DFT results

PET-OMAD-S (machine-learned potential) predicts that orthorhombic TiV₂Si₆ [#21] has a formation energy of -0.61 eV per atom.
r²SCAN predicts that orthorhombic ZrTi₃O₈ [#21] (remark: doubtful: it includes the strain energy of another functional's geometry) has a formation energy of -3.39 eV per atom.
WC predicts that orthorhombic MoGa₄ [#71] (remark: doubtful: it includes the strain energy of another functional's geometry) has a formation energy of 0.09 eV per atom.
r²SCAN gives tetragonal ZnAlGaSe₄ [#82] a formation energy of -0.88 eV per atom.
GGA-PBEsol predicts that Ba2SrSn3O9 [P-3m1] (remark: doubtful: it includes the strain energy of another functional's geometry) has a formation energy of -2.18 eV per atom.
GGA-PBE predicts that tetragonal NdMn₉Si₄ [#140] has a formation energy of -0.37 eV per atom.
SevenNet-0 (machine-learned potential) gives Ni4AlSi [P-6m2] a formation energy of -0.52 eV per atom.
DFT-LDA gives cubic Hf₄Co₇Ge₆ [#229] a formation energy of -0.70 eV per atom.
LAK predicts that rock-salt YTe [#225] has a formation energy of -1.30 eV per atom.
RPBE predicts that TiMn2 [P63/mmc] has a formation energy of -0.23 eV per atom. Experiment gives it a formation enthalpy of -86.75 kJ/mol, or -0.2997 eV/atom (298 K, drop calorimetry).
r²SCAN predicts that orthorhombic CsLaAl₂Ge₂ [#25] (remark: doubtful: it includes the strain energy of another functional's geometry) has a formation energy of -0.26 eV per atom.
GGA-PBEsol gives tetragonal CoNiRhAl [#119] a formation energy of -0.35 eV per atom.
r²SCAN predicts that tetragonal Cd₃SnTe₄ [#123] has a formation energy of -0.37 eV per atom.
GGA-PBE predicts that tetragonal GeBi₂S₂Te₂ [#119] has a formation energy of -0.08 eV per atom.
PBE+SOC predicts that orthorhombic CaHgAsI [#25] has a formation energy of -0.80 eV per atom.
rSCAN gives tetragonal PbGe [#119] (remark: doubtful: it includes the strain energy of another functional's geometry) a formation energy of 0.35 eV per atom.